Calculated properties

HSE06 predicts that Li₆TaTe₃SeI₃ in R3, #146 has a theoretical minimum direct band gap of 2.85 eV.
r²SCAN predicts that CaCdO2 in R-3m has a theoretical minimum direct band gap of 3.02 eV. Measurements on Cd0.5Ca0.5O (alloy, Fm-3m) find an optical gap of 2.83 eV.